Simulation summary

At the r2SCAN level, Rh substituting for V in VSe in P63/mmc (1 in 18) (remark: not the ground state) shows a lattice parameter a of 3.797 angstrom, a c-axis lattice parameter of 6.124 angstrom, a mean distance between the dopant and its 8 nearest neighbours of 2.760 angstrom and an atomic volume change ΔΩ/Ω0 of -0.898 %.

At the BEEF-vdW level, CoFeVTi in F-43m, No. 216 shows a density of states within about 0.2 eV of the Fermi energy of 0.948 states/eV per atom, an average vF of 2.280 10⁵ m/s, a spin polarisation near the Fermi level of 63.37 % and a highest spin moment of any atom of 1.116 Bohr magnetons.

At the MACE-MPA-0 (machine-learned potential) level, a neutral Sr-on-Bi antisite in SrAuBiSe3 in P21/m (24-atom cell, from the pure elements) shows an energy of formation of -2.98 eV.

At the r2SCAN level, ScAg3As2O7N in Cm (far pair) shows a total spin magnetic moment of the cell of 2 Bohr magnetons and a highest spin moment of any atom of 0.616 Bohr magnetons.

At the SevenNet-l3i5 (machine-learned potential) level, HfAgGe2 in P4/nmm shows a volume of 18.4 Å³ per atom.

According to PBEsol, Mo3V in Immm, No. 71 (remark: without LO-TO splitting) has a top zone-centre optical mode of 289 cm⁻¹.

According to HSE06, BaSr3S4 in P4/mmm has a lattice parameter a of 4.346 angstrom, a c-axis lattice parameter of 12.26 angstrom, a density of 3.788 g/cc, a nearest-neighbor distance averaged over all atoms of 3.014 angstrom and a shortest nearest-neighbor distance of 2.981 angstrom.

At the r2SCAN+rVV10 level, NaICl2(11-20) surface in P6_3/mmc, No. 194 (10.9 Å thick film) shows an electron affinity of 4.17 eV.

At the PBEsol level, Ga3Zn6Au3Sr2Ba in Fmm2, No. 42 shows a volume of 20.7 Å³ per atom.

According to SG4, CuHf2Ge2(010) surface in C2/m, No. 12 (7.6 Å thick film) has a work function Φ of 4.19 eV.

At the r2SCAN level, Mg incorporated on the Ti sublattice in CoIrTiSi in F-43m, No. 216 (dopant: Mg, 25%) (remark: not the ground state) shows a lattice parameter a of 5.923 angstrom, a mean distance between the dopant and its 8 nearest neighbours of 2.603 angstrom and an atomic volume change ΔΩ/Ω0 of -0.521 %.

According to vdW-DF3-opt2, the (100) surface of Si3C2Ge in Pmn21 (9.3 Å film) (remark: doubtful: it includes the strain energy of another functional's geometry) has a specific surface energy of 1.74 J/m2.

At the rMS-RPBEl level, Sr incorporated on the Ba sublattice in Ag2BaSb2 in Cmme, No. 67 (1 out of 6) shows a density of states within about 0.4 eV of the Fermi energy of 0.302 states/eV per atom.

At the PET-OMat-S (machine-learned potential) level, NiRhGe in F-43m, No. 216 shows a longitudinal sound velocity vl (polycrystalline) of 5.123 km/s, a vt (polycrystal) of 2.393 km/s and a ΘD (elastic) of 327.3 K.

At the rVV10 level, the neutral Ga vacancy (site 2 of 3) in Ga3In5Se4S4 in P3m1, No. 156 (48-site supercell) (remark: doubtful: the moment doesn't fit the electron count, so bands are partly filled on this k-mesh) shows a total spin magnetic moment of the cell of 0.625 Bohr magnetons and a highest spin moment of any atom of 0.053 Bohr magnetons.

According to optPBE-vdW, a 2D sheet of ilmenite-type TiSnO3 (layer number N = 1) has a calculated Eg of 2.28 eV. In the lab, bulk TiSnO3 (R-3) shows a band gap of 1.82 eV (powder, diffuse reflectance).

At the PET-MAD-S 1.6 (machine-learned potential) level, LaCa3Ge2 in Pmc2_1, No. 26 shows a Hill shear modulus of 20.71 GPa, a polycrystalline Young's modulus (Hill) of 53.55 GPa, an isotropic Poisson ratio (VRH) of 0.293, a longitudinal sound velocity vl (polycrystalline) of 4.228 km/s, a vt (polycrystal) of 2.287 km/s and a ΘD (elastic) of 249.4 K.

At the r2SCAN level, Cu3Ag7(010) surface in Amm2, No. 38 (6.0 Å thick film) shows a work function Φ of 4.30 eV.

At the HSEsol level, Ni5Fe(101) surface in P4/mmm, No. 123 (11.9 Å thick film) (remark: doubtful: the cells may be in different spin or electronic states, so their differences needn't come from the stated change) shows a net magnetization of 1.21 Bohr magnetons per atom.

At the r2SCAN level, the (11-20) surface of Pt3NiAl5 in P3m1 (8.3 Å film) shows a calculated Eg of 0.00 eV.

According to HSE06, HgCd2SeTe2(010) surface in Cmc2_1, No. 36 (3.9 Å thick film) has a specific surface energy of 0.15 J/m2.

According to HSE06, W5Ta4(10-10) surface in P-3m1, No. 164 (3.9 Å thick film) has a work function Φ of 4.24 eV.

According to r2SCAN+D3(BJ)-ATM+SOC, Cu3IrIn8 in Pm-3m (remark: doubtful) has a density of states within about 0.4 eV of the Fermi energy of 0.402 states/eV per atom and an energy of mixing ΔE_mix (reference states: IrIn2 and CuIn2, both in space group Fm-3m) of -0.928 meV atom⁻¹.

At the r2SCAN level, Pd4Te(001) surface in P-42_1c, No. 114 (14.4 Å thick film) shows a density of states within about 0.2 eV of the Fermi energy of 0.592 states/eV per atom.